Calculated properties

At the r2SCAN level, Fe3Co3Cd2C2 in P4mm shows a magnetic moment of 1.05 μB per atom.
According to PBE+D3(BJ), Ga2 S1 Se3 Tl2 in #156 has a density of 6.342 g/cm³, a mean distance to the nearest neighbour of 2.575 Å, a lattice constant a of 3.901 Å, a lattice constant c of 16.23 Å and a mean distance from the Tl site to its 4 nearest neighbours of 2.726 Å.
At the LDA level, K1 La1 O6 Ti2 in #123 (uniaxial ε_[100] = +3%, ε$_⊥$ = 0) shows a calculated smallest direct gap of 1.969 eV.
According to PBEsol, orthorhombic dicobalt phosphide (-0.75% uniaxial deformation along [001]) has a lattice constant a of 5.433 Å, a lattice constant b of 3.476 Å, a lattice constant c of 6.483 Å, a density of 8.075 g/cm³, a mean distance to the nearest neighbour of 2.154 Å and a shortest distance from P to its first shell of neighbours of 2.118 Å. In the lab, Co2P (Pnma) shows a = 5.646, b = 3.513, c = 6.608 Å (diffraction, on the paper's own axes). In the lab, unstrained Co2P (Pnma) shows a density of 7.55 g/cm³ (X-ray).
At the PBEsol level, Au3Ag2In2Sb3 in Pm shows a calculated band gap of 0.00 eV.
At the PBE level, L12 NbZn$_3$ shows a formation energy of -0.16 eV per atom.
At the MACE-MPA-0 (machine-learned potential) level, Nb1 O8 Sc1 Sr4 in #12 shows a formation energy of -3.11 eV per atom.
According to PET-OMat-S (machine-learned potential), Fe2 Mn1 Ni12 Pt1 in #166 has a volume of 11.4 Å³ per atom.
At the r2SCAN level, a 2D sheet of MoSe$_2$ (molybdenum(IV) selenide) shows a work function of 4.66 eV.
At the optB88-vdW level, NbPt3S6Se2 in P2/m (remark: doubtful) shows a density of states within about 0.4 eV of the Fermi level of 0.349 states/eV per atom.
According to PBE, a 2D sheet of Ge1 O2 Sn1 (uniaxial strain ε$_{xx}$ = +2.4%, x ∥ shortest lattice vector) (remark: doubtful) has a shortest distance from Ge to its first shell of neighbours of 1.938 Å.
According to PBE, Co6CuSn4 in R-3m has a volume of 14.9 Å³ per atom.
At the PBEsol+D3(BJ) level, Cu1 Ge1 In2 O6 in #187 ((11-20) biaxial strain, ε$_∥$ = +3%, ε$_⊥$ = 0) (remark: doubtful) shows a density of states within about 0.2 eV of the Fermi level of 0.127 states/eV per atom and a spin polarisation near the Fermi level of -3.86 %.
According to PBE+D4, β-gallium monosulfide in #194 has a calculated band gap of 1.50 eV. As measured, it has a band gap of 2.52 eV (layered hexagonal, photoconductivity spectroscopy).
At the PBE+U level, NaAgMnO2 in Cccm shows a volume of 15.3 Å³ per atom.
At the PBEsol level, L21 TiFe$_2$Sn (biaxial ε$_∥$ = -0.5%, (001) plane) (remark: doubtful) shows a density of states within about 0.2 eV of the Fermi level of 0.137 states/eV per atom.